DFT (PBEsol) predicts that tetragonal Cd4SnSiO8 (space group I-4) (+1.5% axial strain along [001] at fixed cross-section) has a calculated smallest direct gap of 0.999 eV.
PBEsol0 predicts that ScNbO4 (space group P-4m2) has a calculated smallest direct gap of 4.248 eV. When ScNbO4 (P2/c) is measured, the optical gap is 4.8 eV (from a fit with excitons, not a Tauc plot, at room temperature, by diffuse reflectance, on a powder).
hybrid DFT (HSE06) gives monoclinic AgSbBr4 (space group P2/m) (1 GPa) a calculated smallest direct gap of 2.154 eV.
PBEsol+D3(BJ) gives Si2N2O (space group Cmc21) (+1% uniaxial strain along [001]) a calculated smallest direct gap of 5.363 eV.
r2SCAN0 gives cinnabar-phase CdTe ((0001) in-plane biaxial strain of -1.5%) (remark: doubtful: the step to a band edge, which was taken from another method's bands, may not hold here) a calculated smallest direct gap of 2.064 eV. In the lab, unstrained CdTe (F-43m) shows a band gap of 1.56 eV (bulk).
DFT (LDA) predicts that trigonal In6Ga6TeS2Se9 (space group P31m) has a calculated smallest direct gap of 0.397 eV.
optB88-vdW gives K3NaS2O8 (space group P-3m1) (+1.2% biaxial strain in the (10-10) plane) a calculated smallest direct gap of 5.386 eV.
HSE06@PBE gives trigonal InGaN2 (indium gallium nitride) (space group P3m1) a calculated smallest direct gap of 1.265 eV. When In0.5Ga0.5N (alloy, wurtzite, P63mc) is measured, the band gap is 1.75 eV (film, 295 K, optical absorption).
hybrid DFT (HSE06) gives monoclinic GeBiSbTe4 (space group P2) ((001) in-plane biaxial strain of +2.4%) a calculated smallest direct gap of 0.395 eV. In the lab, unstrained GeBiSbTe4 (trigonal, R-3m) shows a band gap of 0.2 eV.
GW (G₀W₀@PBE) predicts that CaMgGe (space group F-43m) (-1% biaxial strain in the (111) plane) has a calculated smallest direct gap of 1.634 eV.
hybrid DFT (HSE06) predicts that Pb2SSe (space group P4/nmm) (+0.75% shear strain between [100] and [001]) has a calculated smallest direct gap of 0.854 eV. Measurements on unstrained PbS0.5Se0.5 (alloy, Fm-3m) find a band gap of 0.33 eV (300 K).
rVV10+U predicts that YScAl2O6 (space group I-42m) has a calculated smallest direct gap of 2.948 eV.
HSE06@PBE predicts that hexagonal InS (indium sulfide) (space group P63/mmc) (P63/mmc starting geometry) has a calculated smallest direct gap of 1.553 eV. As measured, InS (Pnnm) has a smallest direct gap of 2.44 eV (single crystal, 300 K, optical measurements).
B3LYP gives rock-salt YN (space group Fm-3m) (+1.6% uniaxial strain along [110]) a calculated smallest direct gap of 2.045 eV. Experiment gives unstrained YN (Fm-3m) a smallest direct gap of 1.45 eV (powder, optical absorption edge).
LAK gives Mg5ZnO6 (space group Cmmm) a calculated smallest direct gap of 5.002 eV.
PBE+D3(BJ) predicts that ZrTiCl8 (space group P2) (+1.5% biaxial strain in the (001) plane) has a calculated smallest direct gap of 2.489 eV.